First-principles data

NaCl-type cerium phosphide; PBEsol; largest spin moment on one atom: 0.323 μB; vs observed: ordered moment 0.8 μB (for Ce)